According to PBE+D3(BJ), SnVSe4 (P-3m1) has an electronic density of states near the Fermi level (within about 0.2 eV) of 0.435 states/eV per atom, an electron spin polarization in an energy window around E_F of 69.95 % and a maximum site-projected spin moment of 1.283 Bohr magnetons.
At the CHGNet 0.3.0 (machine-learned potential) level, Mo4W3 (Fmmm) (+1.6% biaxial strain in the (001) plane, other dimensions held) shows a strain energy E_s of 15.86 meV/atom and an average in-plane stress (tensile positive) of 9.458 GPa.
According to r²SCAN+D3(BJ), AlBNSb (P-6m2) has an atomic volume of 20 A^3/atom.
According to rev-vdW-DF2, ordered Hf0.4Zr0.6S1.4Se0.6 (P3m1) (-1.5% biaxial strain in the (0001) plane) has a calculated E_gap of 0.2 eV.
According to DFT (PBEsol), ordered Hf0.5Zr0.5O2 (P2_1/m) (+1.6% biaxial strain in the (001) plane) has a lattice parameter along the a axis of 5.236 angstrom, a unit-cell parameter b of 3.627 angstrom, a c of 7.049 angstrom, a theoretical density of 8.278 g/cm3, an average nearest-neighbor distance ⟨d_NN⟩ of 2.057 angstrom and a distance from zirconium to the closest atom in its first coordination shell of 2.053 angstrom.
According to DFT (PBE), NbPF (Cmmm) has an electronic density of states near the Fermi level (within about 0.2 eV) of 0.449 states/eV per atom.
According to DFT (PBEsol), Ti2SnBaO6 (Amm2) (remark: doubtful) has an average ε_∞ of 6.193 and an orientationally averaged refractive index in the long-wavelength limit of 2.489.
At the rev-vdW-DF2 level, ordered MnSe0.25Te0.75 (Pmm2) (+5.4% shear strain between [100] and [001]) shows an average nearest-neighbor distance ⟨d_NN⟩ of 2.579 angstrom, a distance from tellurium to the closest atom in its first coordination shell of 2.643 angstrom and a d_max from Te to its first coordination shell of 2.661 angstrom.
At the DFT (PBE) level, Ga2Al5P2As5 (R3m) shows a lattice parameter along the a axis of 4.010 angstrom, a c of 68.73 angstrom, a theoretical density of 3.700 g/cm3, an average nearest-neighbor distance ⟨d_NN⟩ of 2.441 angstrom, a distance from aluminum to the closest atom in its first coordination shell of 2.388 angstrom and a d_max from Al to its first coordination shell of 2.481 angstrom.
According to DFT-LDA, In2Ga3Al3N8 (Pm) (Pm order with 43% unlike pairs) (remark: doubtful: it includes the strain energy of another functional's geometry) has an E − E(Pm order, 60% unlike pairs) of 4.674 meV/atom.
According to PET-MAD-S 1.6 (machine-learned potential), In4B3P7 (R3m) has a G_Hill of 40.37 GPa, a polycrystalline Young's modulus (Hill) of 104.5 GPa, an elastic modulus C11 of 122.3 GPa, an elastic modulus C12 of 50.64 GPa, an elastic modulus C13 of 55.59 GPa and an elastic modulus C33 of 222.4 GPa.
According to LAK, a sheet of Sn2SSe (+1.6% uniaxial strain in its plane, at right angles to a shortest lattice vector) has a CBM depth below vacuum of 3.1 eV.
At the HSE06@PBE level, SnZrSe4 (I-4) (+3% biaxial strain in the (001) plane, other dimensions held) shows a calculated E_gap of 1.9 eV.
At the PBE0@PBE level, ZnSiN2 (R3m) (at 5 GPa) shows a calculated E_gap of 3.1 eV.
According to PET-OMAD-S (machine-learned potential), β-RuP4 (P-1) has an atomic volume of 15 A^3/atom. Experimentally, it has a volume of 15.44 Å³/atom (diffraction).
At the DFT (PBEsol) level, zinc-blende InP shows an atomic volume of 25 A^3/atom. Experiment gives InP (F-43m) a volume of 25.41 Å³/atom (diffraction).
At the GFN1-xTB (tight binding) level, SnSi5Ge6 (Pmm2) shows an atomic volume of 24 A^3/atom.
According to WC, L12 Pd3Sc has an electronic density of states near the Fermi level (within about 0.2 eV) of 0.659 states/eV per atom and an avg. Fermi velocity v_F of 3.650 10⁵ m/s.
According to PET-OMat-S (machine-learned potential), tetragonal WSi2 (+2% uniaxial strain along [001], other dimensions held) has a lowest q = 0 optical phonon frequency ν_opt (minus sign if imaginary) of 249.6 1/cm.
At the DFT (PBE) level, Be12Cr (I4/mmm) shows a magnetic moment of 0.1 μ_B/atom. Experiment gives Be12Cr (I4/mmm) a saturation moment per atom of 0.023 μB (Mn12Th type).
At the DFT (PBE) level, BaSc2SnO6 (R32) (remark: doubtful) shows a hole effective mass (harmonic mean over directions) of 1.871 m_e.
At the DFT (PBEsol) level, Sn2NiCu2Ag3 (Pmm2) (-0.5% biaxial strain in the (010) plane) shows a calculated E_gap of 0.0 eV.
At the DFT (PBEsol) level, Cu2CsBr3 (Cmcm) (+1% uniaxial strain along [010]) shows an atomic volume of 28 A^3/atom. Measurements on unstrained Cu2CsBr3 (Cmcm) find a volume of 29.52 Å³/atom (diffraction).
According to DFT (PBEsol), face-centered cubic Au has a theoretical density of 19.30 g/cm3, an average nearest-neighbor distance ⟨d_NN⟩ of 2.883 angstrom, a lattice parameter along the a axis of 4.077 angstrom and a mean bond length between the Au site and its 12 nearest neighbours of 2.883 angstrom. Measurements on Au (Fm-3m) find a density of 19.3 g/cm³ (pure) and a = 4.079 Å (fcc, 298 K, X-ray diffraction).
According to r2SCAN meta-GGA, Sn4Cu3Au4Pd (C2/m) (-3.6% uniaxial strain along [001]) (remark: doubtful) has a strain energy E_s of 8.510 meV/atom.
At the r2SCAN meta-GGA level, Cd6S5Se (P3m1) shows a calculated E_gap of 1.2 eV.
According to DFT (PBE), CoB (Pnma) (-2.4% uniaxial strain along [010]) has a lattice parameter along the a axis of 5.235 angstrom, a unit-cell parameter b of 2.991 angstrom, a c of 3.944 angstrom, a theoretical density of 7.501 g/cm3, an average nearest-neighbor distance ⟨d_NN⟩ of 1.958 angstrom and a distance from cobalt to the closest atom in its first coordination shell of 2.100 angstrom. Experimentally, CoB (Pnma) has a = 5.25, b = 3.042, c = 3.956 Å (powder X-ray diffraction, on the paper's own axes). Experimentally, unstrained CoB (orthorhombic, Pnma) has a density of 7.32 g/cm³.
According to WC, CuCoFe2 (Pmmm) has a magnetic moment of 1.5 μ_B/atom.
At the LDA (VWN) level, WTiGe (P-62m) (at 12 GPa) shows an electronic density of states near the Fermi level (within about 0.2 eV) of 0.864 states/eV per atom.
According to DFT (PBEsol), AlSc2YN4 (Pmm2) has a lattice parameter along the a axis of 3.170 angstrom, a unit-cell parameter b of 4.545 angstrom, a c of 6.350 angstrom, a theoretical density of 4.752 g/cm3 and an average nearest-neighbor distance ⟨d_NN⟩ of 2.197 angstrom.
At the DFT (PBEsol) level, ordered Mg0.5Zn0.5F2 (Cmmm) (remark: doubtful) shows a hole effective mass (harmonic mean over directions) of 2.083 m_e.
According to DFT (PBEsol), Ba2ZrTiO6 (Fm-3m) has a static ε_r of 113.